Q: What does DFT-PBEsol give for tetragonal CuMo<sub>7</sub> (space group No. 123)?
A: The density of states N(E) averaged over approximately E<sub>F</sub> ± 0.2 eV is 0.856 states/eV per atom.

Task: estimate the hybrid DFT (HSE06) result for C5H12Te4 (space group I-4).
Answer: calculated band gap 3.3 eV

Task: estimate the PBEsol+D3 result for trigonal CdNa<sub>2</sub>STe (space group No. 156).
Answer: formation enthalpy -0.9 eV per atom

Task: estimate the DFT-PBEsol result for YNiLi (space group Pmma).
Answer: mean atomic volume 20 Å^3/atom

Task: estimate the DFT (LDA) result for ThCr2Si2-type Fe<sub>2</sub>Ge<sub>2</sub>Np.
Answer: formation enthalpy -0.1 eV per atom

Q: What does SOGGA give for hexagonal Co<sub>3</sub>Mn<sub>2</sub>Si (space group No. 194)?
A: The density of states N(E) averaged over approximately E<sub>F</sub> ± 0.4 eV is 1.218 states/eV per atom, the electron spin polarization in an energy window around E<sub>F</sub> is -22.39 % and the highest spin moment of any atom is 3.130 Bohr magnetons.

Task: estimate the PBEsol+D3 result for Ga3AlP2As2 (space group Fmm2).
Answer: mean atomic volume 21 Å^3/atom

Q: What does DFT-PBEsol give for monoclinic Ba<sub>2</sub>LaO<sub>6</sub>Ta (space group No. 12) (remark: doubtful)?
A: The electron band mass is 0.74 m₀.

Q: What does MS0 give for NbVCl6 (space group Fm-3m)?
A: The magnetic moment is 0.2 Bohr magnetons per atom.

Q: What does rVV10 give for trigonal Br<sub>6</sub>Ni<sub>2</sub>Zn (space group No. 162)?
A: The mean atomic volume is 24 Å^3/atom.

Task: estimate the HSEsol result for monoclinic HgS<sub>2</sub>Zn (space group No. 11) (constrained to the CdHgS<sub>2</sub> lattice).
Answer: calculated band gap 1.8 eV

Q: What does vdW-DF2 give for hexagonal In<sub>2</sub>SeTe (space group No. 187)?
A: The mean atomic volume is 37 Å^3/atom.

Q: What does DFT-PBEsol give for orthorhombic scandium digermanide (ScGe<sub>2</sub>) (space group No. 63) (biaxial ε<sub>∥</sub> = -1.6%, (001) plane)?
A: The mean atomic volume is 17 Å^3/atom.

Task: estimate the DFT-PBEsol result for monoclinic In<sub>4</sub>N<sub>3</sub>P (space group No. 8) (+2.4% biaxial strain in (001), no Poisson relaxation).
Answer: E<sub>strained</sub> − E<sub>unstrained</sub> 13.67 meV/atom and mean biaxial stress (tension positive) 5.274 GPa

Q: What does vdW-DF2 give for cubic lead(II) oxide (PbO) (space group No. 225)?
A: The G<sub>H</sub> is 40.11 GPa, the Hill-averaged Young's modulus is 103.4 GPa, the stiffness matrix element C11 is 140.7 GPa, the stiffness matrix element C12 is 51.81 GPa, the stiffness matrix element C44 is 37.47 GPa and the Poisson's ratio (Hill) is 0.288.

In experiments on ICl3 (P-1) at ambient pressure, the volume is 29.24 Å³/atom (123 K, diffraction).
Task: estimate the CHGNet 0.3.0+D3(BJ) (machine-learned potential) result for triclinic iodine trichloride (ICl<sub>3</sub>) (space group No. 2) (under 0.5 GPa).
Answer: mean atomic volume 28 Å^3/atom

Task: estimate the DFT-PBEsol result for orthorhombic Hf<sub>4</sub>TaTi (space group No. 38).
Answer: density of states N(E) averaged over approximately E<sub>F</sub> ± 0.2 eV 1.669 states/eV per atom

Task: estimate the optPBE-vdW result for Fe2CoPt3 (space group P2/m).
Answer: magnetic moment 1.5 Bohr magnetons per atom

Task: estimate the r2SCAN+rVV10 result for ReCl6 (space group P-31m) (-2% biaxial strain in the (0001) plane).
Answer: magnetic moment 0.1 Bohr magnetons per atom

Q: What does DFT (r2SCAN) give for α-Sn (space group Fd-3m) (+4.5% shear strain between [001] and [110])?
A: The density of states N(E) averaged over approximately E<sub>F</sub> ± 0.2 eV is 0.049 states/eV per atom, the E<sub>strained</sub> − E<sub>unstrained</sub> is 6.754 meV/atom and the shear stress τ is 1.355 GPa.

Task: estimate the DFT-PBEsol result for rhombohedral CHfNTi (space group No. 160).
Answer: formation enthalpy -1.4 eV per atom

Q: What does rVV10 give for orthorhombic S<sub>3</sub>V (space group No. 63) (remark: not the ground state; doubtful: a missing or small moment may come from starting with too little spin, or none)?
A: The density of states N(E) averaged over approximately E<sub>F</sub> ± 0.2 eV is 0.630 states/eV per atom.

Task: estimate the SevenNet-l3i5 (machine-learned potential) result for monoclinic C<sub>2</sub>Hf<sub>3</sub>Zr (space group No. 6) (remark: without LO-TO splitting).
Answer: highest phonon wavenumber at q = 0 (without LO–TO splitting) 616 cm^-1

Task: estimate the DFT-PBEsol result for rhombohedral Al<sub>2</sub>O<sub>6</sub>PtSr (space group No. 148).
Answer: mean atomic volume 13 Å^3/atom

Task: estimate the DFT-PBEsol result for monoclinic AlLaRu (space group No. 12).
Answer: Θ<sub>D</sub> (elastic) 265.8 K

Task: estimate the GLLB-SC result for trigonal strontium metatantalate (SrTa<sub>2</sub>O<sub>6</sub>) (space group No. 162) (biaxial ε<sub>∥</sub> = -1.2%, (10-10) plane).
Answer: hole effective mass (harmonic mean over directions) 1.448 m₀

Q: What does HLE17 give for Hf5SSe9 (space group P3m1)?
A: The calculated band gap is 0.9 eV.

Task: estimate the PET-OMat-S (machine-learned potential) result for orthorhombic Co<sub>2</sub>Cu<sub>3</sub>Ni<sub>2</sub>Pt (space group No. 69).
Answer: lowest optical phonon frequency at Γ (imaginary shown as negative) 73.83 cm^-1

Task: estimate the HSEsol result for tetragonal FePd<sub>7</sub> (space group No. 139).
Answer: density of states N(E) averaged over approximately E<sub>F</sub> ± 0.2 eV 0.470 states/eV per atom, electron spin polarization in an energy window around E<sub>F</sub> -57.34 % and highest spin moment of any atom 3.815 Bohr magnetons

Task: estimate the DFT (r2SCAN) result for monoclinic AsB<sub>4</sub>P<sub>2</sub>Sb (space group No. 6) (shear strain of +1.5% between the [010] and [001] directions).
Answer: hole effective mass (harmonic mean over directions) 0.321 m₀, E<sub>strained</sub> − E<sub>unstrained</sub> 1.054 meV/atom and shear stress τ 1.654 GPa

Task: estimate the MACE-MPA-0 (machine-learned potential) result for monoclinic Co<sub>2</sub>FeRuY<sub>4</sub> (space group No. 6) (biaxial ε<sub>∥</sub> = +0.75%, (010) plane).
Answer: mean atomic volume 21 Å^3/atom

Experimentally, C6H4N2O (P21/c) at ambient pressure has a volume of 10.66 Å³/atom (295 K, diffraction).
Q: What does rVV10 give for C6H4N2O (space group P21/c) (at 2 GPa)?
A: The mean atomic volume is 9 Å^3/atom.